First-principles data

[PET-MAD-S 1.6 (machine-learned potential)] SnPb (F222, No. 22), +0.5% biaxial strain in the (100) plane: volume = 30.4 Å³ per atom
[rev-vdW-DF2] CuAu-ordered Ga2PAs (P-4m2): volume = 22.2 Å³ per atom
[MACE-MPA-0 (machine-learned potential)] AlGaSc6N8 (P3m1, No. 156) (remark: doubtful): volume = 12.8 Å³ per atom
[AM05] body-centered cubic K, at 1 GPa: volume = 56.9 Å³ per atom; vs measured: K (Im-3m) at ambient pressure: volume 71.77 Å³/atom (66 K, diffraction)
[SCAN] BaFe2PAs (I4mm), -3% biaxial strain in the (110) plane: volume = 17.6 Å³ per atom
[PBE] cubic SrHfO3 (Pm-3m), at 3 GPa: volume = 13.9 Å³ per atom
[WC] Sc3InN4 (Pm-3m): volume = 11.6 Å³ per atom
[PET-OMAD-S+D3(BJ) (machine-learned potential)] alpha-CsPbI3 (Pm-3m): volume = 46.4 Å³ per atom; vs measured: CsPbI3 (Pnma): volume 44.39 Å³/atom (293 K, diffraction)
[PET-MAD-S 1.6+D3(BJ) (machine-learned potential)] CsBrF (I4/mmm): volume = 30.4 Å³ per atom
[PET-MAD-S 1.6 (machine-learned potential)] SiSn (P3m1): volume = 27.1 Å³ per atom
[r2SCAN+SOC] V2O5 (R-3m, No. 166) (remark: doubtful: it relaxed to a cell whose proportions differ from the given one's by over 8%): volume = 15.6 Å³ per atom; vs measured: V2O5 (Pmmn): volume 12.65 Å³/atom (diffraction)
[PET-MAD-S 1.6+D3(BJ) (machine-learned potential)] In6SbAs5 (P3m1, No. 156): volume = 29.0 Å³ per atom
[SevenNet-0+D3(BJ) (machine-learned potential)] InScN2 (I41/amd, No. 141), at 10 GPa: volume = 11.4 Å³ per atom
[PBE+D3(BJ)] AlIn3Sb3As (Pm, No. 6), +1.2% uniaxial strain along [010]: volume = 31.8 Å³ per atom
[PBEsol] TiNb2HfO8 (Cmm2, No. 35), +3% biaxial strain in the (010) plane: volume = 12.1 Å³ per atom
[optB88-vdW] Ta2HfCN2 (P3m1, No. 156): volume = 11.1 Å³ per atom
[r2SCAN+D3(BJ)] W2NbTaSe8 (Pmm2, No. 25), -2.4% biaxial strain in the (010) plane: volume = 20.5 Å³ per atom
[PBEsol] Ga2PbO4 (Ama2, No. 40): volume = 15.1 Å³ per atom; vs measured: volume 15.07 Å³/atom (diffraction)
[MACE-MPA-0 (machine-learned potential)] C15 Al2Y, at 2 GPa: volume = 19.8 Å³ per atom
[PBE] ZnMg3O4 (Pm-3m, No. 221): volume = 9.8 Å³ per atom
[PBEsol] PdPt3GeSi3 (Pm, No. 6): volume = 15.1 Å³ per atom
[PBE] Zn2Ca2S3Se (P3m1, No. 156): volume = 26.3 Å³ per atom
[SevenNet-0 (machine-learned potential)] Ni5Au3 (I4/mmm): volume = 13.7 Å³ per atom
[PET-OMat-S (machine-learned potential)] scheelite ThGeO4, -1.5% biaxial strain in the (001) plane: volume = 12.8 Å³ per atom; vs measured: unstrained ThGeO4 (I41/amd): volume 14.24 Å³/atom (diffraction)
[r2SCAN] Ga2Al2P3As (Pm, No. 6): volume = 21.1 Å³ per atom
[optB86b-vdW] HgCd2S2Se (P3m1, No. 156): volume = 26.9 Å³ per atom
[LDA] B1 LiH: volume = 7.5 Å³ per atom; vs measured: volume 8.45 Å³/atom (diffraction)
[PET-OMat-S+D3(BJ) (machine-learned potential)] W2SSe3 (P3m1, No. 156), -1% uniaxial strain along [1-100]: volume = 19.2 Å³ per atom
[PET-OMat-S (machine-learned potential)] LaNaPI (P4/mmm, No. 123): volume = 30.4 Å³ per atom
[GFN1-xTB (tight binding)] SnSi7 (P21/m): volume = 22.9 Å³ per atom
[PBE] SnPb4Se5 (I4/mmm, No. 139): volume = 29.6 Å³ per atom
[PBEsol] Al2InScO6 (R3, No. 146), +1% biaxial strain in the (11-20) plane: volume = 10.1 Å³ per atom